Simulation summary

* C14H14N4O6 [P-1, no. 2]: rVV10 volume per atom 8.8 Å³ per atom; vs observed: volume 9.12 Å³/atom (100 K, diffraction)
* In5Ga3As5Sb3 [R3m], -1.2% biaxial strain in the (0001) plane: r2SCAN meta-GGA volume per atom 28.3 Å³ per atom
* C6H12O6Re2S2 [P-1, no. 2], P = 8 GPa: DFT-LDA volume per atom 8.0 Å³ per atom; vs observed: C6H12O6Re2S2 (P-1) at ambient pressure: volume 11.32 Å³/atom (173 K, diffraction)
* Sr2MnWO6 [P21/c, no. 14], (100) plane strained biaxially by +1.6%: DFT (PBEsol) (remark: not the ground state) volume per atom 12.9 Å³ per atom; vs observed: unstrained Sr2MnWO6 (P21/c): volume 12.92 Å³/atom (diffraction)
* Mo2Cr3C2 [C2/m, no. 12], uniaxially strained by -1.2% along [100]: HSE06 hybrid DFT volume per atom 10.2 Å³ per atom
* Y3CuSnSe7 [P63, no. 173]: DFT (PBEsol) volume per atom 23.2 Å³ per atom
* Cs2InSb [P21/m, no. 11], uniaxially strained by +0.5% along [010]: DFT (PBEsol) volume per atom 47.2 Å³ per atom
* Pb3Zn2Te5 [R-3m]: DFT (PBEsol) volume per atom 28.8 Å³ per atom
* NaLaZr2O6 [P4/mmm]: MACE-MPA-0 (machine-learned potential) volume per atom 14.4 Å³ per atom
* Al3Ga5C6 [Pm, no. 6]: DFT (PBEsol) volume per atom 11.9 Å³ per atom
* BaAl2ZrO6 [P4/mmm]: AM05 volume per atom 10.4 Å³ per atom
* antiperovskite Ni3GaC: r2SCAN meta-GGA volume per atom 10.5 Å³ per atom
* cubic RbCdCl3 [Pm-3m]: MS1 volume per atom 29.2 Å³ per atom; vs observed: RbCdCl3 (Pnma): volume 26.90 Å³/atom (diffraction)
* BaAl2In2O7 [P63/m, no. 176], P = 4.5 GPa: HSEsol volume per atom 13.2 Å³ per atom
* CeLi2Au3 [P4/mmm, no. 123]: r2SCAN meta-GGA volume per atom 17.7 Å³ per atom
* BaCaAg2As2 [P-3m1, no. 164]: r2SCAN meta-GGA volume per atom 24.9 Å³ per atom
* rock-salt HgSe [Fm-3m, no. 225]: r2SCAN meta-GGA volume per atom 23.7 Å³ per atom; vs observed: HgSe (F-43m): volume 28.15 Å³/atom (diffraction)
* AgPtB [P-3m1, no. 164], uniaxially strained by -2% along [11-20]: r2SCAN meta-GGA volume per atom 13.5 Å³ per atom
* U2RuGa8 [P4/mmm, no. 123], uniaxially strained by +2.4% along [001]: PET-OMat-S (machine-learned potential) (remark: not the ground state) volume per atom 18.9 Å³ per atom; vs observed: unstrained U2RuGa8 (P4/mmm): volume 18.53 Å³/atom (diffraction)
* CH4N2Se [P21/c]: rVV10 volume per atom 12.7 Å³ per atom
* AuCuBr6 [P-3, no. 147]: r2SCAN meta-GGA volume per atom 27.1 Å³ per atom
* Ni3AgCuGa3 [Pmm2, no. 25], (100) plane strained biaxially by +0.75%: DFT (PBEsol) volume per atom 12.9 Å³ per atom
* AuTlI4 [C2/m, no. 12]: DFT (PBEsol) volume per atom 38.4 Å³ per atom
* AgAlTiS4 [C2, no. 5]: DFT (PBEsol) volume per atom 22.0 Å³ per atom
* Ta5WCo4 [P4/mmm, no. 123]: r2SCAN meta-GGA (remark: doubtful: a missing or small moment may come from starting with too little spin, or none) volume per atom 14.6 Å³ per atom
* PbHg5Se6 [C2/m, no. 12]: MACE-MPA-0 (machine-learned potential) volume per atom 26.8 Å³ per atom
* Na2ScInCl6 [R3, no. 146], R3 ordering, 38% unlike pairs: DFT (PBEsol) volume per atom 26.4 Å³ per atom
* Y3ZnGa2 [I4/mmm, no. 139], (001) plane strained biaxially by -1.5%: DFT (PBEsol) volume per atom 21.6 Å³ per atom
* Zn3PbTe4 [Pm-3m, no. 221]: vdW-DF2 volume per atom 31.4 Å³ per atom
* Ti5In11 [P4mm, no. 99]: DFT (PBEsol) volume per atom 20.0 Å³ per atom
* C5H8F4N2O [C2/c, no. 15], P = 2 GPa: PET-OMat-S+D3(BJ) (machine-learned potential) volume per atom 8.1 Å³ per atom; vs observed: C5H8F4N2O (C2/c) at ambient pressure: volume 9.04 Å³/atom (93 K, diffraction)
* Xe [Im-3m]: DFT-LDA volume per atom 50.4 Å³ per atom